Crystal & Symmetry & Functional & Remark & Result & observed \\
\hline
alpha-Al2O3 & R-3c & vdW-DF2 & - & isotropic shear modulus 138 GPa; isotropic Young's modulus 343 GPa; isotropic Poisson's ratio 0.239; elastic constant C11 435 GPa; elastic constant C12 141 GPa; elastic constant C13 94.8 GPa & shear modulus = 150 GPa (α, long fibre, about 10 um diameter), Young's modulus = 379 GPa (ceramic, 99.5% alumina), Poisson's ratio = 0.22 (α (corundum), 293 K), C11 = 496.8 GPa (sapphire, single crystal, 293 K, synthetic, ultrasonic), C12 = 163.6 GPa (α), C13 = 110.9 GPa (sapphire, single crystal, 298 K, resonance) \\
Bi-I & - & vdW-DF2 & - & isotropic shear modulus 9.60 GPa; isotropic Young's modulus 25.0 GPa; isotropic Poisson's ratio 0.302; elastic constant C11 52.7 GPa; elastic constant C12 17.0 GPa; elastic constant C13 13.9 GPa & shear modulus = 12 GPa, Young's modulus = 31.7 GPa (in tension), Poisson's ratio = 0.33 (α-As type), C11 = 62.3 GPa (trigonal, single crystal, 298 K), C12 = 24.7 GPa (single crystal, 300 K), C13 = 25.4 GPa (4.2 K, ultrasonic pulse echo) \\
alpha-La & - & optB88-vdW & - & isotropic shear modulus 16.6 GPa; isotropic Young's modulus 41.5 GPa; isotropic Poisson's ratio 0.249; elastic constant C11 51.8 GPa; elastic constant C12 20.0 GPa; elastic constant C13 12.0 GPa & shear modulus = 14.9 GPa (dhcp), Young's modulus = 38.44 GPa (A3 (hexagonal)), Poisson's ratio = 0.288 (derived from other measured elastic data) \\
CrAs & Pnma & AM05 & - & isotropic shear modulus 98.5 GPa; isotropic Young's modulus 233 GPa; isotropic Poisson's ratio 0.184; elastic constant C11 251 GPa; elastic constant C12 93.2 GPa; elastic constant C13 77.0 GPa & - \\
rock-salt EuTe & Fm-3m & r²SCAN+D3 & - & isotropic shear modulus 26.5 GPa; isotropic Young's modulus 64.3 GPa; isotropic Poisson's ratio 0.212; elastic constant C11 102 GPa; elastic constant C12 4.7 GPa; elastic constant C13 4.7 GPa & C11 = 93.6 GPa (77.6 K), C12 = 6.7 GPa (77.6 K) \\
hematite (Fe2O3) & - & revPBE+D3 & - & isotropic shear modulus 70.9 GPa; isotropic Young's modulus 187 GPa; isotropic Poisson's ratio 0.319; elastic constant C11 285 GPa; elastic constant C12 135 GPa; elastic constant C13 113 GPa & shear modulus = 91 GPa (hematite, 298 K, isotropic average), Young's modulus = 228 GPa (298 K), Poisson's ratio = 0.28 (hematite, isotropic polycrystalline average), C11 = 355.9 GPa (single crystal, 298 K, ultrasonic) \\
hexagonal Ti5Si3 & - & GGA-PBE & - & isotropic shear modulus 94.0 GPa; isotropic Young's modulus 230 GPa; isotropic Poisson's ratio 0.225; elastic constant C11 280 GPa; elastic constant C12 111 GPa; elastic constant C13 53.7 GPa & shear modulus = 96 GPa (single crystal, Hill average of elastic constants measured by resonance), Young's modulus = 234 GPa (single crystal, Hill average of elastic constants measured by resonance), Poisson's ratio = 0.22 (hexagonal D88 (Mn5Si3 type), single crystal, derived from measured single-crystal elastic constants), C11 = 285 GPa (hexagonal Ti5Si3, 298 K), C12 = 106 GPa (single crystal, rectangular parallelepiped resonance), C13 = 53.4 GPa (single crystal, rectangular parallelepiped resonance) \\
SrGeO3 & Pm-3m & rev-vdW-DF2 & - & isotropic shear modulus 125 GPa; isotropic Young's modulus 301 GPa; isotropic Poisson's ratio 0.206; elastic constant C11 301 GPa; elastic constant C12 106 GPa; elastic constant C13 106 GPa & - \\
skutterudite CoSb3 & - & PBE0 & - & isotropic shear modulus 70.7 GPa; isotropic Young's modulus 170 GPa; isotropic Poisson's ratio 0.201; elastic constant C11 211 GPa; elastic constant C12 36.6 GPa; elastic constant C13 36.6 GPa & shear modulus = 57 GPa (skutterudite, 298 K, 95% dense), Young's modulus = 148 GPa (ultrasound and nanoindentation), Poisson's ratio = 0.2 (skutterudite, 298 K, 99% dense) \\
AlB2-type TiB2 & P6/mmm & LAK & - & isotropic shear modulus 274 GPa; isotropic Young's modulus 611 GPa; isotropic Poisson's ratio 0.113; elastic constant C11 689 GPa; elastic constant C12 61.6 GPa; elastic constant C13 104 GPa & shear modulus = 230 GPa (300 K), Young's modulus = 510 GPa (fibre, tensile), Poisson's ratio = 0.11 (298 K), C11 = 671 GPa (hexagonal), C12 = 56.5 GPa (single crystal, 300 K, rectangular parallelepiped resonance), C13 = 98.4 GPa (single crystal, 300 K, rectangular parallelepiped resonance) \\
zinc-blende AlAs & F-43m & optB88-vdW & - & isotropic shear modulus 41.4 GPa; isotropic Young's modulus 103 GPa; isotropic Poisson's ratio 0.248; elastic constant C11 106 GPa; elastic constant C12 49.8 GPa; elastic constant C13 49.8 GPa & shear modulus = 42.4 GPa, Young's modulus = 116 GPa, Poisson's ratio = 0.3 (zincblende), C11 = 119.9 GPa (zincblende), C12 = 57.5 GPa (zincblende) \\
melilite-type Ca2MgSi2O7 & - & SCAN & - & isotropic shear modulus 43.3 GPa; isotropic Young's modulus 113 GPa; isotropic Poisson's ratio 0.307; elastic constant C11 159 GPa; elastic constant C12 93.1 GPa; elastic constant C13 52.6 GPa & C11 = 175 GPa (295 K, piezoelectric resonance), C13 = 66 GPa (295 K, piezoelectric resonance) \\
cubic Mg2Ge & - & PBE+D3 & - & isotropic shear modulus 46.7 GPa; isotropic Young's modulus 109 GPa; isotropic Poisson's ratio 0.168; elastic constant C11 117 GPa; elastic constant C12 23.9 GPa; elastic constant C13 23.9 GPa & shear modulus = 46.9 GPa (single crystal, isotropic average of measured single-crystal elastic constants), C11 = 117.9 GPa, C12 = 23 GPa (single crystal, 298 K, adiabatic) \\
hexagonal close-packed Zr & - & B3LYP & - & isotropic shear modulus 49.3 GPa; isotropic Young's modulus 126 GPa; isotropic Poisson's ratio 0.281; elastic constant C11 162 GPa; elastic constant C12 60.5 GPa; elastic constant C13 63.0 GPa & shear modulus = 34.1 GPa (298 K), Young's modulus = 98 GPa (hcp), Poisson's ratio = 0.33 (α, hcp, polycrystal), C11 = 143.4 GPa (single crystal, ultrasonic), C12 = 73 GPa (hexagonal, single crystal, 298 K), C13 = 67 GPa (single crystal) \\
Ca2Fe2O5 & Pnma & AM05 & - & isotropic shear modulus 50.2 GPa; isotropic Young's modulus 133 GPa; isotropic Poisson's ratio 0.323; elastic constant C11 184 GPa; elastic constant C12 91.9 GPa; elastic constant C13 87.7 GPa & - \\
CoBr2 & P-3m1 & HSE06+D3 & D3 may have made this false; near a switch in D3 & isotropic shear modulus 14.6 GPa; isotropic Young's modulus 37.4 GPa; isotropic Poisson's ratio 0.280; elastic constant C11 78.1 GPa; elastic constant C13 11.3 GPa; elastic constant C33 31.2 GPa & - \\
skutterudite IrAs3 & - & MS2 & - & isotropic shear modulus 97.1 GPa; isotropic Young's modulus 239 GPa; isotropic Poisson's ratio 0.229; elastic constant C11 287 GPa; elastic constant C12 77.2 GPa; elastic constant C13 77.2 GPa & - \\
hexagonal close-packed Tb & - & vdW-DF3-opt2 & - & isotropic shear modulus 24.3 GPa; isotropic Young's modulus 61.2 GPa; isotropic Poisson's ratio 0.260; elastic constant C11 74.2 GPa; elastic constant C12 23.4 GPa; elastic constant C13 25.6 GPa & shear modulus = 22.8 GPa (low reliability), Young's modulus = 55.7 GPa (300 K), Poisson's ratio = 0.261 (α, 298 K), C11 = 69.24 GPa (α, close-packed hexagonal, single crystal, 300 K), C12 = 25 GPa (hexagonal, single crystal, 298 K), C13 = 21.8 GPa (hexagonal, single crystal, 298 K) \\
beta-brass (CuZn) & Pm-3m & RPBE & - & isotropic shear modulus 30.4 GPa; isotropic Young's modulus 83.0 GPa; isotropic Poisson's ratio 0.364; elastic constant C11 108 GPa; elastic constant C12 98.3 GPa; elastic constant C13 98.3 GPa & shear modulus = 36.9 GPa (298 K, Hill average of single-crystal elastic constants, ultrasonic), Poisson's ratio = 0.356 (298 K, adiabatic, Hill average of single-crystal elastic constants, ultrasonic), C11 = 129.1 GPa (bcc, single crystal, ordered), C12 = 109.7 GPa (298 K, adiabatic); CuZn (bcc): Young's modulus = 98.067 GPa (polycrystal) \\
HfB2O5 & P2_1/c & rev-vdW-DF2 & - & isotropic shear modulus 141 GPa; isotropic Young's modulus 352 GPa; isotropic Poisson's ratio 0.245; elastic constant C11 400 GPa; elastic constant C12 142 GPa; elastic constant C13 108 GPa & - \\
filled skutterudite CeFe4P12 & Im-3 & HSE & - & isotropic shear modulus 143 GPa; isotropic Young's modulus 332 GPa; isotropic Poisson's ratio 0.158; elastic constant C11 368 GPa; elastic constant C12 58.9 GPa; elastic constant C13 58.9 GPa & - \\
O'3-NaNiO2 & - & r²SCAN0 & - & isotropic shear modulus 91.8 GPa; isotropic Young's modulus 225 GPa; isotropic Poisson's ratio 0.226; elastic constant C11 233 GPa; elastic constant C12 75.7 GPa; elastic constant C13 59.6 GPa & - \\
cubic EuF2 & - & vdW-DF3-opt2 & - & isotropic shear modulus 30.7 GPa; isotropic Young's modulus 80.9 GPa; isotropic Poisson's ratio 0.319; elastic constant C11 117 GPa; elastic constant C12 52.8 GPa; elastic constant C13 52.8 GPa & shear modulus = 30.81 GPa (fluorite, 300 K, Hill average, ultrasonic pulse), Poisson's ratio = 0.294 (fluorite, single crystal, 300 K, Hill average of single-crystal constants, ultrasonic pulse), C11 = 121.6 GPa (fluorite, single crystal, 77 K, ultrasonic), C12 = 43.4 GPa (fluorite, single crystal, 300 K, ultrasonic) \\
hübnerite (MnWO4) & - & SCAN & - & isotropic shear modulus 56.1 GPa; isotropic Young's modulus 149 GPa; isotropic Poisson's ratio 0.326; elastic constant C11 210 GPa; elastic constant C12 97.0 GPa; elastic constant C13 112 GPa & - \\
B1 ZrC & - & r²SCAN+rVV10 & - & isotropic shear modulus 174 GPa; isotropic Young's modulus 418 GPa; isotropic Poisson's ratio 0.202; elastic constant C11 484 GPa; elastic constant C12 109 GPa; elastic constant C13 109 GPa & shear modulus = 163.5 GPa (isotropic average), Young's modulus = 390 GPa (293 K), Poisson's ratio = 0.196 (cubic, 293 K, polycrystal average from single-crystal data), C11 = 472 GPa (rock salt, single crystal), C12 = 98.7 GPa (single crystal, 298 K, carbon-deficient, ZrC0.89 to ZrC0.94) \\
bertrandite Be4Si2O7(OH)2 & - & BLYP & - & isotropic shear modulus 73.9 GPa; isotropic Young's modulus 170 GPa; isotropic Poisson's ratio 0.152; elastic constant C11 234 GPa; elastic constant C12 25.5 GPa; elastic constant C13 31.4 GPa & - \\
CuCrO2 & R-3m & vdW-DF-cx & - & isotropic shear modulus 50.0 GPa; isotropic Young's modulus 136 GPa; isotropic Poisson's ratio 0.356; elastic constant C11 190 GPa; elastic constant C12 77.3 GPa; elastic constant C13 152 GPa & C11 = 242 GPa (experimental value quoted from Aktas et al.) \\
parascandolaite (KMgF3) & - & HSE & - & isotropic shear modulus 47.6 GPa; isotropic Young's modulus 117 GPa; isotropic Poisson's ratio 0.233; elastic constant C11 135 GPa; elastic constant C12 42.1 GPa; elastic constant C13 42.1 GPa & shear modulus = 48.75 GPa (perovskite, single crystal, 293 K, Hill average of single-crystal constants, ultrasonic pulse), Poisson's ratio = 0.233 (cubic perovskite, 293 K, Hill average of single-crystal elastic constants, ultrasonic pulse), C11 = 138.5 GPa (298 K, ultrasonic pulse superposition), C12 = 44.1 GPa (298 K, ultrasonic pulse superposition) \\
pyrochlore Y2Ti2O7 & Fd-3m & rev-vdW-DF2 & - & isotropic shear modulus 105 GPa; isotropic Young's modulus 266 GPa; isotropic Poisson's ratio 0.271; elastic constant C11 344 GPa; elastic constant C12 119 GPa; elastic constant C13 119 GPa & C11 = 329.5 GPa (single crystal, resonant ultrasound spectroscopy) \\
vaesite (NiS2) & - & r²SCAN+D4 & - & isotropic shear modulus 72.9 GPa; isotropic Young's modulus 175 GPa; isotropic Poisson's ratio 0.201; elastic constant C11 199 GPa; elastic constant C12 47.0 GPa; elastic constant C13 47.0 GPa & - \\
hcp Zn & P63/mmc & vdW-DF-cx & - & isotropic shear modulus 44.4 GPa; isotropic Young's modulus 112 GPa; isotropic Poisson's ratio 0.260; elastic constant C11 199 GPa; elastic constant C12 53.5 GPa; elastic constant C13 54.8 GPa & shear modulus = 41.9 GPa (hexagonal), Young's modulus = 105 GPa (hcp), Poisson's ratio = 0.249 (hcp, polycrystal, 293 K), C11 = 164 GPa (hexagonal, single crystal), C12 = 34.2 GPa (hcp), C13 = 50 GPa (hexagonal, single crystal, 298 K, adiabatic) \\
AlB2-type TaB2 & P6/mmm & SCAN & - & isotropic shear modulus 199 GPa; isotropic Young's modulus 494 GPa; isotropic Poisson's ratio 0.242; elastic constant C11 630 GPa; elastic constant C12 148 GPa; elastic constant C13 226 GPa & shear modulus = 228 GPa (powder), Young's modulus = 478 GPa (ceramic, 298 K, extrapolated to zero porosity) \\